Simulation summary

When hexagonal barium silicide (space group P63/mmc, No. 194) is calculated with DFT (PBEsol), the cell volume per atom is 24.3 A^3/atom. When BaSi2 (P-3m1) is measured, the volume is 25.20 Å³/atom (diffraction).
We ran DFT (PBEsol) on orthorhombic K2Sr2AsPO8 (space group Amm2, No. 38) and found that its cell volume per atom is 15.6 A^3/atom.
We ran PET-OMAD-S (machine-learned potential) on rhombohedral Cd4S2SeTe (space group R3m, No. 160) and found that its cell volume per atom is 27.8 A^3/atom.
When trigonal In4NPAs2 (space group P3m1, No. 156) ((10-10) plane strained biaxially by +3%, remaining dimensions unchanged) is calculated with DFT (PBEsol), the lowest optical phonon frequency at Γ (imaginary shown as negative) is 35.77 cm^-1.
We ran r²SCAN+D3(BJ) on monoclinic CaN2Cl2 (space group C2/m, No. 12) and found that its calculated electronic band gap is 6.12 eV.
When rhombohedral Sn5S2Se2Te (space group R3m, No. 160) is calculated with DFT (PBEsol), the lowest optical phonon frequency at Γ (imaginary shown as negative) is 15.96 cm^-1.
We ran SOGGA on NbVRh2Pt2Zn2 (space group C222) and found that its ΔEf is -0.52 eV/atom.
When orthorhombic MnMoNbTa (space group Imm2, No. 44) is calculated with hybrid DFT (HSE06), the density of electronic states g(E) within roughly 0.4 eV on either side of the Fermi level is 0.606 states/eV per atom.
When cubic Co4NiTa (space group F-43m, No. 216) is calculated with optB86b-vdW, the magnetic moment per atom is 0.63 Bohr magnetons per atom.
When monoclinic SnGe5S2Te4 (space group Cm, No. 8) is calculated with DFT (PBEsol), the mh* (harmonic average over directions) is 0.121 m₀, the Hill shear modulus is 28.25 GPa, the VRH-averaged elastic modulus E is 69.69 GPa, the ν_VRH is 0.233 and the aggregate compressional wave velocity VP is 3.714 km s⁻¹.
We ran revTPSS on monoclinic PtV (space group P21/m, No. 11) (constrained to the VNi lattice) and found that its density of electronic states g(E) within roughly 0.2 eV on either side of the Fermi level is 0.769 states/eV per atom and its mean Fermi speed is 3.941 10⁵ m/s.
We ran HSEsol on hexagonal MoNb4C2N3 (space group P-6m2, No. 187) and found that its calculated electronic band gap is 0.00 eV.
We ran SG4 on hexagonal LiIrNb (space group P-62m, No. 189) and found that its cell volume per atom is 14.5 A^3/atom.
When trigonal In2Ga4PSb5 (space group P3m1, No. 156) (-1.2% (11-20) biaxial strain) is calculated with DFT (PBEsol), the strain-induced change in total energy is 2.603 meV per atom and the mean in-plane stress σ∥ (positive = tensile) is -1.192 GPa.
We ran PET-MAD-S 1.6+D3(BJ) (machine-learned potential) on 3R-moly disulfide (space group R3m, No. 160) (+2% strain applied along the [1-100] axis) and found that its cell volume per atom is 18.0 A^3/atom. As measured, unstrained MoS2 (R3m) has a volume of 17.68 Å³/atom (diffraction).
When LiCdSb (space group P63mc) is calculated with PET-OMat-S+D3(BJ) (machine-learned potential), the bulk modulus B is 42 GPa.